Formula; Space group; lab value; Theory; V/N [Å^3/atom]
GdAu₄In; F-43m; -; r²SCAN; 20.4
GdPd₃H; P4mm; -; r²SCAN; 14.4
BiMg₂AlO₆; C2/m; -; r²SCAN; 11.3
Sn₁₆ICl₈F₅₅; P4mm; -; r2SCAN+rVV10; 17.0
lithium cobalt orthosilicate; P1; -; r2SCAN+U; 10.2
Gd₂RhAl₆Si₄; R-3m; -; r²SCAN; 19.4
Tl₂Lu₃AsTe₄; R-3m; -; r2SCAN+rVV10; 30.6
beta-LiAsSe₂; -; volume 21.74 Å³/atom (100 K, diffraction); r²SCAN; 22.7
KOsNBr₄; P4/nmm; -; GGA-PBE; 38.3
Cs₂AgCl₄; P4/mmm; -; HSE; 40.0
UOsB4; Pbam; -; r²SCAN; 10.3
GeP₂H₂; Fdd2; -; r²SCAN; 17.2